We ran r²SCAN on AlAgGeS₄ (I4̄) and found that its shear sound speed (polycrystalline) is 2.308 km/s and its θD^el is 271.4 K.

When Na₄TlCl₅ (Immm) is calculated with r²SCAN, the K0 is 25 GPa.

We ran PET-OMat-S (machine-learned potential) on Zn2HgSe3 (P1) and found that its K0 is 43 GPa.

We ran LDA on SnSi7C3Ge5 (R3m) (+0.75% shear strain between [1-100] and [11-20]) and found that its electronic density of states near the Fermi level (within about 0.4 eV) is 0.107 states/eV per atom.

We ran r²SCAN on Zn₃HgS₃Te (R3m) (ε_biax = +0.8% in the (0001) plane) and found that its energy difference ΔE with respect to the unstrained lattice is 0.965 meV atom⁻¹ and its mean in-plane stress (negative in compression) is 0.895 GPa.

In experiments on C8H4N2S2 (P21/c), the volume is 11.69 Å³/atom (153 K, diffraction). When C₈H₄N₂S₂ (P2₁/c) is calculated with rVV10, the atomic volume is 11 A^3/atom.

We ran r²SCAN on Ga₂LaSi₂ (P3̄m1) (fixed LaAl₂Si₂ cell) and found that its K0 is 74 GPa.

We ran rev-vdW-DF2 on Sn2Zr2S7Se (P3m1) and found that its mh* (harmonic average over directions) is 0.307 m₀ and its median ħω of optical transitions is 4.050 eV.

When CaAgAs2 (P4/nmm) is calculated with PET-MAD-S 1.6 (machine-learned potential) (remark: doubtful: it relaxed to a cell whose proportions differ from the given one's by over 8%), the minimum optical phonon frequency ω_min at the Γ point (imaginary modes negative) is -220.6 1/cm.

We ran r²SCAN on Cr3C2 (Pnma) (at 4.5 GPa) and found that its maximum first-shell bond length around chromium is 2.096 angstrom and its relative volume variation is -1.298 %.

When Ag₂Au₅Mg (I4/mmm) is calculated with PET-MAD-S 1.6 (machine-learned potential), the enthalpy of formation is -0.2 eV atom⁻¹.

When Ga₂NiCo₄Ir (R3̄m) is calculated with r²SCAN, the atomic volume is 12 A^3/atom.